With r2SCAN+SOC, we obtain for C3 Mo2 W1(11-20) surface (P-6m2) (5.8 Å film) (remark: doubtful: it includes the strain energy of another functional's geometry) an E<sub>surf</sub> of 3.77 J/m^2. Calculations on Ga4As3P (P-43m) with PBEsol+D3 yield a ΔH<sub>f</sub> of -0.34 eV per atom. Calculations on a neutral As-site vacancy (site 4 of 5) in Al2 As5 In4 Sb1 (Cm) (36-atom cell) with DFT (r2SCAN) (remark: doubtful) yield a total magnetic moment per cell of 0.492 μ_B and a largest local spin magnetic moment μ<sub>spin</sub> of 0.055 μ_B. With PET-MAD-S 1.6 (machine-learned potential), we obtain for Cl1 F3 Sr2 (R3m) a compression modulus of 46 GPa. With DFT-PBEsol, we obtain for a Cl dopant on a N site (next to 2 Hf and 4 Zr) in Hf1 N4 Zr3 (Imm2) (12.5% Cl) a near-Fermi-level density of states (DOS, window half-width ≈ 0.4 eV) of 0.332 states/eV per atom. Calculations on a Re dopant on a Ru site in As1 P1 Ru1 (Pmn2<sub>1</sub>) (1 in 8) with LAK yield a largest local spin magnetic moment μ<sub>spin</sub> of 0.827 μ_B. With DFT-PBEsol, we obtain for the (001) surface of TaW2 (Fmmm) (6.8 Å film) a WF of 4.96 eV. With DFT (r2SCAN), we obtain for a Br dopant on a Te site (site 4 of 8) in Mo3 Te8 V1 (Pm) (1 in 16) a near-Fermi-level density of states (DOS, window half-width ≈ 0.4 eV) of 0.343 states/eV per atom. Calculations on a Sb dopant on a Se site (site 1 of 4) in Mo1 S2 Se2 W1 (Pm) (1 in 8) with PBE+D3(BJ) yield a unit cell dimension a of 5.585 Å, a cell length b of 3.215 Å, a length of lattice vector c of 12.62 Å, an average distance from the impurity site to the 3 nearest atoms of 2.743 Å and a lattice volume change on a per-atom basis of 0.672 %. Calculations on an As dopant on a Te site (next to 3 In and 3 Sb) in a sheet of In1 Sb1 Te3 (1 in 12) with DFT (r2SCAN) yield a WF of 5.18 eV. With DFT (r2SCAN), we obtain for the (0001) surface of TaGe2 (P6222) (9.0 Å film) a near-Fermi-level density of states (DOS, window half-width ≈ 0.2 eV) of 0.625 states/eV per atom. Calculations on a neutral C interstitial in PaN (Fm-3m) (32-atom cell, Pa-rich) with PET-OMat-S (machine-learned potential) yield a defect formation enthalpy ΔH<sub>f</sub> of 2.68 eV. Calculations on Sn2 W1(0001) surface (P6<sub>2</sub>22) (7.5 Å film) with hybrid DFT (HSE06) yield a calculated band gap of 0.00 eV. Calculations on beta-tin Si(001) surface (I4<sub>1</sub>/amd) (12.4 Å film) with DFT-PBEsol (remark: doubtful) yield a near-Fermi-level density of states (DOS, window half-width ≈ 0.2 eV) of 0.419 states/eV per atom. Calculations on As2 In3 N1(100) surface (Imm2) (8.0 Å film) with PBE+D3(BJ) yield an E<sub>vac</sub> − E<sub>VBM</sub> of 5.05 eV. Calculations on Al1 Ba1 Si1(11-20) surface (P-6m2) (8.6 Å film) with DFT (LDA) yield a near-Fermi-level density of states (DOS, window half-width ≈ 0.2 eV) of 0.619 states/eV per atom. With MACE-MPA-0 (machine-learned potential), we obtain for Li16 Nb1 O1 P8 Ta1 (R3) a compression modulus of 49 GPa. Calculations on a neutral Ge-on-Se antisite (site 7 of 7) in Bi3 Ge1 Sb1 Se7 (P3m1) (36-atom cell) with r2SCAN+rVV10 yield an average outward displacement of the defect's nearest neighbors of -0.120 Å and a maximum host-atom displacement Δr<sub>max</sub> of 0.151 Å. With r2SCAN+rVV10, we obtain for bcc Cr an average volume per atom of 11.1 Å^3/atom. In experiments on it, the volume is 11.99 Å³/atom (diffraction). Calculations on Cu1 Li1 O2 (C2/m) with DFT-PBE yield a calculated band gap of 0.35 eV. With PBE+D3(BJ), we obtain for an ultrathin sheet of 1T-SnS<sub>2</sub> (2 layers) a conduction band minimum below the vacuum level of 5.23 eV. In the lab, SnS2 (P-3m1) shows an electron affinity of 4.16 eV (single crystal, 300 K, slight surface contamination, possible band bending, XPS and IPES). Calculations on neutral H at an interstitial site in As1 Na3 (P6<sub>3</sub>/mmc) (24-atom cell, Na-rich) with optB88-vdW (remark: doubtful: it includes the strain energy of another functional's geometry) yield a defect formation enthalpy ΔH<sub>f</sub> of 0.68 eV. Calculations on the (11-20) surface of Li2TaNbO6 (R-3) (7.8 Å film) with DFT-PBE (remark: doubtful: the cell's symmetry or starting geometry may have kept it from a lower structure) yield a conduction band minimum below the vacuum level of 4.18 eV. Calculations on the (100) surface of Cd2Zn3Se4Te (Imm2) (6.3 Å film) with LAK yield a calculated smallest direct gap of 1.961 eV. Calculations on the (110) surface of InGaAlP3 (C2221) (10.6 Å film) with HSE06@PBE yield an E<sub>vac</sub> − E<sub>VBM</sub> of 5.51 eV. Calculations on magnesiochromite (MgCr<sub>2</sub>O<sub>4</sub>) with DFT (r2SCAN) (remark: not the ground state) yield a directionally averaged hole effective mass (harmonic mean) of 2.690 m0 and a largest local spin magnetic moment μ<sub>spin</sub> of 2.891 μ_B. In the lab, it shows an ordered moment of 2.2 μB (spinel, for Cr). Calculations on fcc Co(111) surface (10.2 Å film) with DFT-PBE yield a total magnetic moment per atom of 1.68 Bohr magnetons per atom. With DFT-PBE, we obtain for V substituting for Sn in Cu2ZnSnS4 (I-4) (1 in 4) an energy of substitution of -0.81 eV. Calculations on Nb1 Rh1(110) surface (P4/mmm) (6.0 Å film) with DFT-PBEsol yield a near-Fermi-level density of states (DOS, window half-width ≈ 0.2 eV) of 1.054 states/eV per atom. With HSE06@PBE, we obtain for an ultrathin sheet of Bi3 Sb1 Te6 (Pm) (1 layer) a conduction band minimum below the vacuum level of 4.18 eV. With revPBE, we obtain for a Bi dopant on a Hf site in Hf1 O4 Sn1 (Cmmm) (1 in 4) a calculated largest energy gap near the Fermi level of 1.278 eV and a calculated energy gap between occupied and unoccupied states of 0.000 eV. With SevenNet-0+D3(BJ) (machine-learned potential), we obtain for a neutral S-site vacancy (site 1 of 5) in S5 Te3 W4 (Pm) (24-atom cell, from the pure elements) a defect formation enthalpy ΔH<sub>f</sub> of 3.75 eV.